{"compound": "monoclinic GeSi2N4", "space_group": "P2_1/m", "system": "under biaxial strain of +1% in the (100) plane, other dimensions fixed", "method": "PBE0@PBE", "calculated energy band gap [eV]": 5.46}
{"compound": "monoclinic ZnMnCd2Te4", "space_group": "Cm", "method": "HSEsol", "maximum site-projected spin moment [μ_B]": 4.497}
{"compound": "hcp thallium metal", "system": "under biaxial strain of +1% in the (0001) plane, other dimensions fixed", "method": "DFT-PBE", "remark": "doubtful: the k-mesh, or the interpolation on it, may be too coarse", "min. optical phonon freq. at Γ (imag. as negative) [1/cm]": 30.32}
{"compound": "cubic Ga4As3P", "space_group": "P-43m", "method": "DFT (r2SCAN)", "calculated Eg (direct) [eV]": 0.941, "experiment": "Ga4As3P (alloy, F-43m): band gap 1.72 eV (film, photoluminescence)"}
{"compound": "monoclinic NbW3S4Te4", "space_group": "Pm", "system": "biaxially strained by +2.4% in the (010) plane", "method": "r²SCAN+D3(BJ)", "longest Nb–X distance (X = first-shell neighbor) [Å]": 2.428, "ε⊥ (normal to the (010) plane) [%]": -1.478}
{"compound": "L10 PtNi", "method": "DFT-PBE", "average DOS within approximately ±0.2 eV of the Fermi level [states/eV per atom]": 1.486, "average band velocity magnitude at EF [10⁵ m/s]": 3.231, "degree of spin polarisation around EF [%]": -60.01, "maximum site-projected spin moment [μ_B]": 0.800, "experiment": "Ni0.5Pt0.5 (alloy, Fm-3m): ordered moment 0.28 μB (for Ni, magnetic diffuse neutron scattering)"}
{"compound": "Zr2CrN", "space_group": "P63/mmc", "method": "RPBE", "magnetization M [μB/atom]": 0.53}
{"compound": "wurtzite SiGe", "space_group": "P63mc", "system": "at 2 GPa", "method": "DFT-PBEsol", "calculated energy band gap [eV]": 0.31, "experiment": "Si0.5Ge0.5 (alloy, amorphous): optical gap 1.45 eV (film, hydrogenated a-Si,Ge:H, about 50 at.% Ge, glow discharge, Tauc plot)"}
{"compound": "orthorhombic Al2TaTi", "space_group": "Amm2", "method": "LDA (VWN)", "average DOS within approximately ±0.4 eV of the Fermi level [states/eV per atom]": 0.655}
{"compound": "spinel cadmium aluminate", "space_group": "Fd-3m", "method": "DFT (LDA)", "conduction-band effective mass [m_e]": 0.29}
{"compound": "monoclinic HZO", "space_group": "P2_1/m", "system": "uniaxial [100] strain of -1%", "method": "DFT (LDA)", "calculated Eg (direct) [eV]": 4.125}
{"compound": "monoclinic Sb4S3Se3", "space_group": "P2/m", "method": "PBE+D3(BJ)", "formation enthalpy [eV atom⁻¹]": -0.29}